Computed values

Sr2HfZrO6 (P4/mmm) (pressure: 2.5 GPa) was studied in DFT (PBEsol), where its unit cell dimension a equals 4.095 angstrom, its cell length c equals 8.192 angstrom, its density ρ equals 6.539 g cm⁻³, its mean nearest-neighbour distance equals 2.212 angstrom, its d_min(Hf–first shell) equals 2.035 angstrom and its maximum first-shell Hf–neighbour separation r_max equals 2.047 angstrom.

A freestanding sheet of GeBi2Te4 was studied in DFT (PBE), where its unit cell dimension a equals 4.364 angstrom, its mean nearest-neighbour distance equals 3.047 angstrom, its geometric thickness (center to center of the outermost atoms) equals 11.06 angstrom, its d_min(Ge–first shell) equals 3.022 angstrom and its maximum first-shell Ge–neighbour separation r_max equals 3.022 angstrom.

Within r2SCAN+D3(BJ), MoSeS (P-3m1) (-0.5% [11-20] uniaxial strain) is found to have a unit cell dimension a of 3.232 angstrom, a cell length c of 25.36 angstrom, a density ρ of 6.012 g cm⁻³, a mean nearest-neighbour distance of 2.461 angstrom, a d_min(Se–first shell) of 2.510 angstrom and a maximum first-shell Se–neighbour separation r_max of 2.514 angstrom.

Sr3Ti2SnO9 (P4/mmm) ((001) in-plane biaxial strain of +1.5%) was studied in DFT (PBE), where its unit cell dimension a equals 4.066 angstrom, its cell length c equals 11.87 angstrom, its density ρ equals 5.258 g cm⁻³, its mean nearest-neighbour distance equals 2.151 angstrom, its d_min(Sn–first shell) equals 2.033 angstrom and its maximum first-shell Sn–neighbour separation r_max equals 2.073 angstrom.

Within DFT (PBEsol), HgZnTe2 (R3m) is found to have a unit cell dimension a of 4.447 angstrom, a cell length c of 21.85 angstrom, a density ρ of 6.938 g cm⁻³, a mean nearest-neighbour distance of 2.680 angstrom, a d_min(Hg–first shell) of 2.785 angstrom and a maximum first-shell Hg–neighbour separation r_max of 2.797 angstrom.

isoferroplatinum (FePt3) was studied in DFT (PBEsol) (remark: not the ground state), where its unit cell dimension a equals 3.856 angstrom, its density ρ equals 18.57 g cm⁻³ and its mean nearest-neighbour distance equals 2.727 angstrom. Measurements on it find a = 3.87 Å (L1_2) and a density of 18.42 g/cm³ (isoferroplatinum, calculated from X-ray cell).

Within DFT (PBEsol), zinc-blende SiGe (F-43m) is found to have a unit cell dimension a of 5.539 angstrom, a density ρ of 3.936 g cm⁻³ and a mean nearest-neighbour distance of 2.399 angstrom.

HfNbN2 (P4/mmm) was studied in DFT (PBE), where its unit cell dimension a equals 3.165 angstrom, its cell length c equals 4.485 angstrom, its density ρ equals 11.07 g cm⁻³ and its mean nearest-neighbour distance equals 2.238 angstrom.

NbV3O8 (Cmmm) was studied in DFT (PBEsol), where its unit cell dimension a equals 6.492 angstrom, its unit-cell edge length b equals 6.524 angstrom, its cell length c equals 5.773 angstrom, its density ρ equals 5.076 g cm⁻³ and its mean nearest-neighbour distance equals 1.932 angstrom.

Within DFT (PBE), Ce2Al2GeSi (Imm2) (+1% [001] uniaxial strain) is found to have a unit cell dimension a of 4.209 angstrom, a unit-cell edge length b of 4.227 angstrom, a cell length c of 14.88 angstrom, a density ρ of 5.458 g cm⁻³, a mean nearest-neighbour distance of 2.705 angstrom and a d_min(Al–first shell) of 2.436 angstrom.

Ru5Pt3 (P-6m2) ((0001) in-plane biaxial strain of +2%) was studied in DFT (r2SCAN), where its unit cell dimension a equals 2.780 angstrom, its cell length c equals 17.45 angstrom, its density ρ equals 15.51 g cm⁻³, its mean nearest-neighbour distance equals 2.660 angstrom, its d_min(Ru–first shell) equals 2.595 angstrom and its maximum first-shell Ru–neighbour separation r_max equals 2.780 angstrom.

Within DFT (PBE), WTiV2O8 (C2/m) (+1.5% [100] uniaxial strain) is found to have a unit cell dimension a of 9.511 angstrom, a unit-cell edge length b of 5.851 angstrom, a cell length c of 4.636 angstrom, a density ρ of 5.943 g cm⁻³, a mean nearest-neighbour distance of 1.958 angstrom and a d_min(V–first shell) of 1.956 angstrom.

Within DFT (PBEsol), a freestanding sheet of SnGeBi4Te8 (uniaxial strain ε_yy = +1%, y in-plane and ⊥ shortest lattice vector) is found to have a unit cell dimension a of 4.290 angstrom, a unit-cell edge length b of 7.535 angstrom, a mean nearest-neighbour distance of 3.009 angstrom, a geometric thickness (center to center of the outermost atoms) of 11.21 angstrom, a d_min(Te–first shell) of 2.790 angstrom and a maximum first-shell Te–neighbour separation r_max of 3.306 angstrom.

Within DFT (PBEsol), σ-Ta2Al (P42/mnm) (+0.5% uniaxial strain along [110]) is found to have a unit cell dimension a of 9.869 angstrom, a cell length c of 5.161 angstrom, a density ρ of 12.85 g cm⁻³, a mean nearest-neighbour distance of 2.643 angstrom, a d_min(Ta–first shell) of 2.561 angstrom and a maximum first-shell Ta–neighbour separation r_max of 3.294 angstrom. In experiments on unstrained Ta2Al (Nb2Al type, P42/mnm), a = 9.828, c = 5.232 Å. In experiments on unstrained Ta2Al (P42/mnm), the density is 12.774 g/cm³ (X-ray).

HfWO5 (Pm) was studied in DFT (PBEsol), where its unit cell dimension a equals 3.875 angstrom, its unit-cell edge length b equals 3.795 angstrom, its cell length c equals 6.558 angstrom, its density ρ equals 7.711 g cm⁻³, its mean nearest-neighbour distance equals 1.895 angstrom and its β angle of the conventional unit cell equals 99.00 °.

Within DFT (PBEsol), Ga2AlAs3 (P3m1) (+1% [11-20] uniaxial strain) is found to have a unit cell dimension a of 4.024 angstrom, a cell length c of 9.829 angstrom, a density ρ of 4.683 g cm⁻³, a mean nearest-neighbour distance of 2.461 angstrom, a d_min(Ga–first shell) of 2.461 angstrom and a maximum first-shell Ga–neighbour separation r_max of 2.474 angstrom.

RbCuVN2 (P-4m2) was studied in DFT (PBEsol), where its unit cell dimension a equals 3.507 angstrom, its cell length c equals 6.408 angstrom, its density ρ equals 4.803 g cm⁻³ and its mean nearest-neighbour distance equals 2.158 angstrom.

MoVTe4 (P-6m2) ((0001) in-plane biaxial strain of +0.75%) was studied in rev-vdW-DF2, where its unit cell dimension a equals 3.585 angstrom, its cell length c equals 13.69 angstrom, its density ρ equals 7.165 g cm⁻³, its mean nearest-neighbour distance equals 2.721 angstrom, its d_min(Te–first shell) equals 2.703 angstrom and its maximum first-shell Te–neighbour separation r_max equals 2.740 angstrom.

Within rev-vdW-DF2, Cd2Ga2O5 (P-3m1) (at 4 GPa) is found to have a unit cell dimension a of 3.096 angstrom, a cell length c of 12.33 angstrom, a density ρ of 7.207 g cm⁻³, a mean nearest-neighbour distance of 2.119 angstrom, a d_min(Ga–first shell) of 1.917 angstrom and a maximum first-shell Ga–neighbour separation r_max of 1.917 angstrom.

Within DFT (PBEsol), SnGeO4 (Cmmm) (+2% biaxial strain in the (001) plane) is found to have a unit cell dimension a of 6.585 angstrom, a unit-cell edge length b of 6.691 angstrom, a cell length c of 3.015 angstrom, a density ρ of 6.384 g cm⁻³, a mean nearest-neighbour distance of 1.951 angstrom and a d_min(Sn–first shell) of 2.030 angstrom.

Na2SrSnO4 (P-6m2) was studied in DFT (PBE), where its unit cell dimension a equals 4.039 angstrom, its cell length c equals 9.371 angstrom, its density ρ equals 3.967 g cm⁻³, its mean nearest-neighbour distance equals 2.190 angstrom, its d_min(Sn–first shell) equals 1.955 angstrom and its maximum first-shell Sn–neighbour separation r_max equals 1.955 angstrom.

orthorhombic SiSe2 ((001) in-plane biaxial strain of -1.5%) was studied in r2SCAN+D3(BJ), where its unit cell dimension a equals 5.855 angstrom, its unit-cell edge length b equals 9.526 angstrom, its cell length c equals 5.843 angstrom, its density ρ equals 3.791 g cm⁻³, its mean nearest-neighbour distance equals 2.280 angstrom and its d_min(Si–first shell) equals 2.280 angstrom. Measurements on SiSe2 (Ibam) find a = 5.76, b = 6.03, c = 9.76 Å (diffraction, on the paper's own axes). Measurements on unstrained SiSe2 (Ibam) find a density of 3.65 g/cm³.

Ti2SeS (Pmm2) ((010) in-plane biaxial strain of +2.4%) was studied in DFT (LDA), where its unit cell dimension a equals 3.322 angstrom, its unit-cell edge length b equals 3.219 angstrom, its cell length c equals 5.817 angstrom, its density ρ equals 5.520 g cm⁻³, its mean nearest-neighbour distance equals 2.498 angstrom and its d_min(S–first shell) equals 2.479 angstrom.

Hf2TiCN2 (Imm2) was studied in DFT (r2SCAN), where its unit cell dimension a equals 3.161 angstrom, its unit-cell edge length b equals 4.489 angstrom, its cell length c equals 9.477 angstrom, its density ρ equals 10.99 g cm⁻³, its mean nearest-neighbour distance equals 2.209 angstrom and its d_min(N–first shell) equals 2.215 angstrom.

Within DFT (r2SCAN), Ti7CN6 (R-3m) (-1.2% uniaxial strain along [1-100]) is found to have a unit cell dimension a of 2.977 angstrom, a cell length c of 51.63 angstrom, a density ρ of 5.379 g cm⁻³, a mean nearest-neighbour distance of 2.105 angstrom, a d_min(C–first shell) of 2.110 angstrom and a maximum first-shell C–neighbour separation r_max of 2.120 angstrom.

Within DFT (PBEsol), Ag2PbP2O7 (P-1) (-1% [100] uniaxial strain) is found to have a unit cell dimension a of 5.230 angstrom, a unit-cell edge length b of 6.812 angstrom, a cell length c of 10.29 angstrom, a density ρ of 6.054 g cm⁻³, a mean nearest-neighbour distance of 1.729 angstrom and a d_min(O–first shell) of 1.513 angstrom. Measurements on Ag2PbP2O7 (P-1) find a = 5.502, b = 7.008, c = 10.018 Å (diffraction, on the paper's own axes).

HoNi4Ga8 (I4/mmm) was studied in DFT (PBE), where its unit cell dimension a equals 8.584 angstrom and its cell length c equals 5.155 angstrom.

Within r2SCAN+D3(BJ), Al3B5N8 (Amm2) (pressure: 6 GPa) is found to have a unit cell dimension a of 2.630 angstrom, a unit-cell edge length b of 12.21 angstrom, a cell length c of 9.539 angstrom, a density ρ of 2.680 g cm⁻³, a mean nearest-neighbour distance of 1.503 angstrom and a d_min(B–first shell) of 1.417 angstrom.

Within DFT (PBE), Lu3Co6Ga2 (Im-3m) is found to have a unit cell dimension a of 8.775 angstrom.

CaZrPd2Pb (Cmmm) was studied in DFT (PBEsol), where its unit cell dimension a equals 10.56 angstrom, its unit-cell edge length b equals 11.07 angstrom, its cell length c equals 3.529 angstrom, its density ρ equals 8.882 g cm⁻³, its mean nearest-neighbour distance equals 2.799 angstrom and its d_min(Pb–first shell) equals 3.005 angstrom.

Within DFT (PBEsol), WReO6 (Pmma) (+3% [100] uniaxial strain) is found to have a unit cell dimension a of 5.493 angstrom, a unit-cell edge length b of 3.770 angstrom, a cell length c of 10.46 angstrom, a density ρ of 7.144 g cm⁻³, a mean nearest-neighbour distance of 1.883 angstrom and a d_min(W–first shell) of 1.885 angstrom.

Hg4S2TeSe (P-4m2) was studied in DFT (PBEsol), where its unit cell dimension a equals 4.330 angstrom, its cell length c equals 24.35 angstrom, its density ρ equals 7.805 g cm⁻³, its mean nearest-neighbour distance equals 2.613 angstrom, its d_min(Te–first shell) equals 2.784 angstrom and its maximum first-shell Te–neighbour separation r_max equals 2.787 angstrom.